Computed values

| formula | space group | experiment | functional | calculated band gap [eV] |
|---|---|---|---|---|
| Lu2MnPd2 | Immm, #71 | - | r²SCAN | 0.0 |
| Rb2CuTaS4 | C2, #5 | - | r2SCAN+rVV10 | 2.4 |
| CuBr-IV | P4/nmm, #129 | CuBr (cubic, F-43m): band gap 2.94 eV (300 K, direct) | HSE | 2.5 |
| GaNbO4 | I41md | - | DD-r2SCANH with spin-orbit coupling | 4.0 |
| SrGeO3 | Pm-3m, #221 | band gap 2.7 eV (cubic perovskite) | r2SCANh | 2.0 |
| AuTaBr8 | P-1 | - | HSE | 2.2 |
| CsCeCuTe3 | Cmcm, #63 | - | GGA-PBE | 0.5 |
| CsPb | P42/nnm, #134 | - | r²SCAN | 0.2 |
| BaLu2ZnO5 | Imm2 | - | r2SCANh | 4.1 |
| Cu4TiSe4 | P-43m | smallest direct gap 1.35 eV (cubic, Cu-disordered, powder, UV-Vis spectrophotometry) | HSE06+D3 | 2.2 |
| BaWO4 | P4/nbm, #125 | - | GGA-PBEsol | 3.9 |
| KNa5O3 | P3m1, #156 | - | an optimally tuned hybrid | 4.0 |
| PtI3 | C2/c, #15 | - | HSE | 1.0 |
| Sr2SiO3(CO3) | P21, #4 | - | HSE | 6.7 |
| RbPdF3 | R-3m, #166 | - | HSE | 3.8 |
| Lu3ZnP3S | R3m, #160 | - | HSE | 0.2 |